Simulation summary

In₅PAsSb₃ [R3m, No. 160] by PET-MAD-S 1.6 (machine-learned potential) -> volume 31.7 Å³/atom
MoCrMg₂O₈ [Amm2, No. 38] by PBE+U -> volume 13.2 Å³/atom
gold [Im3̄m, No. 229] by PET-MAD-S 1.6 (machine-learned potential) -> volume 17.8 Å³/atom; vs expt.: Au (Fm-3m): volume 16.96 Å³/atom (diffraction)
AlGaInAs₃ [P3m1, No. 156] by PET-OMat-S (machine-learned potential) -> volume 25.6 Å³/atom